Task: estimate the r²SCAN result for cubic Al<sub>6</sub>Ba<sub>4</sub>O<sub>12</sub>Te (I-43m).
Answer: computed smallest direct gap 3.249 eV

Task: estimate the r²SCAN+D3(BJ) result for monoclinic C<sub>4</sub>O<sub>6</sub> (P2<sub>1</sub>/c).
Answer: computed smallest direct gap 4.010 eV

Task: estimate the HSE result for cubic Cd<sub>3</sub>SbCl<sub>3</sub> (Pm-3m) (on the lattice of Cd3SbBr3) (remark: doubtful).
Answer: computed smallest direct gap 0.915 eV

Q: What does HSE give for orthorhombic Au<sub>2</sub>SiSe<sub>3</sub> (Cmc2<sub>1</sub>) (remark: doubtful: it relaxed to a cell whose proportions differ from the given one's by over 8%)?
A: The computed smallest direct gap is 2.673 eV and the hole mass (harmonic mean over directions) is 1.121 m_e.

Q: What does r²SCAN give for TlVF8 (Amm2) (on the lattice of TlNbF8)?
A: The computed smallest direct gap is 2.625 eV.

Q: What does HSE06+D3(BJ) give for C10H4Br2N4S4 (P21/c) (at 2 GPa)?
A: The computed smallest direct gap is 1.901 eV.

Q: What does GW (G0W0@PBEsol) give for Ba2La2O5 (P21/c) (+1.5% biaxial strain in the (001) plane, other dimensions held)?
A: The computed smallest direct gap is 5.380 eV.

As measured, HfLaNO2 (Pnma) has a band gap of 3.35 eV.
Q: What does HSE give for orthorhombic HfLaNO<sub>2</sub> (Pmma)?
A: The computed smallest direct gap is 2.215 eV.